Simulation summary

crystal & space group & theory & result & lab value \\
\hline
FeAl3O6 & R3 & r2SCAN+U, fully quasi-harmonic & r2SCAN+U full-QHA orientation-averaged linear expansion coefficient α_L(300 K) 6.1 ppm/°C & - \\
Al3CrO6 & R3 & r2SCAN+U, fully quasi-harmonic & r2SCAN+U full-QHA orientation-averaged linear expansion coefficient α_L(300 K) 5.5 ppm/°C & - \\
NiMn(HF2)2F2 & P2_1/c & r2SCAN+U & r2SCAN+U full-QHA orientation-averaged linear expansion coefficient α_L(300 K) 24.4 ppm/°C; degree of cancellation of the positive thermal expansivity contribution by negative-γ phonon modes at T = 300 K (Hubbard-corrected r2SCAN) 5 % & - \\
MnO2 & Pbca & r2SCAN+U & r2SCAN+U full-QHA orientation-averaged linear expansion coefficient α_L(300 K) 5.1 ppm/°C; degree of cancellation of the positive thermal expansivity contribution by negative-γ phonon modes at T = 300 K (Hubbard-corrected r2SCAN) 1 % & MnO2 (P42/mnm): linear thermal expansion coefficient = 8.53 10⁻⁶/K (powder, 298 to 673 K, high-temperature in situ X-ray diffraction in air) \\
AlCrWO6 & P4_2nm & r2SCAN+U & r2SCAN+U full-QHA orientation-averaged linear expansion coefficient α_L(300 K) 4.4 ppm/°C; degree of cancellation of the positive thermal expansivity contribution by negative-γ phonon modes at T = 300 K (Hubbard-corrected r2SCAN) 0.0 % & - \\